{"compound": "α-FeSi₂", "system": "-0.8% equibiaxial strain in (001)", "method": "HISS", "remark": "without LO-TO splitting", "ω_max(Γ) [1/cm]": 603}
{"compound": "3R-WS₂", "system": "sheared by +1.5% between the [11̄00] and [112̄0] axes", "method": "PET-OMAD-S+D3(BJ) (machine-learned potential)", "remark": "without LO-TO splitting", "ω_max(Γ) [1/cm]": 432, "lab value": "unstrained WS2 (P63/mmc): highest zone-centre phonon = 438.3 cm⁻¹ (powder, 300 K, infrared reflectance)"}
{"compound": "rhombohedral Sn₂BiNaO₆", "space_group": "R3, no. 146", "method": "r²SCAN", "remark": "without LO-TO splitting", "ω_max(Γ) [1/cm]": 736}
{"compound": "BaSrSe2O6", "space_group": "R-3", "system": "+1.5% uniaxial strain along [1-100]", "method": "GGA-PBEsol", "remark": "without LO-TO splitting", "ω_max(Γ) [1/cm]": 766}
{"compound": "trigonal Sn₂AuAg₃", "space_group": "P3̄m1, no. 164", "method": "GGA-PBEsol", "remark": "without LO-TO splitting", "ω_max(Γ) [1/cm]": 132}
{"compound": "hexagonal Ti₂Hf", "space_group": "P6/mmm, no. 191", "method": "vdW-DF3-opt2", "remark": "without LO-TO splitting", "ω_max(Γ) [1/cm]": 183}
{"compound": "tetragonal SnFr₂Cl₄", "space_group": "I4/mmm, no. 139", "system": "using the Fr₂GeCl₄ cell parameters", "method": "r²SCAN", "remark": "without LO-TO splitting", "ω_max(Γ) [1/cm]": 190}
{"compound": "orthorhombic Li₂GeSe₃", "space_group": "Imm2, no. 44", "system": "-1% equibiaxial strain in (001)", "method": "HSE06", "remark": "without LO-TO splitting", "ω_max(Γ) [1/cm]": 367}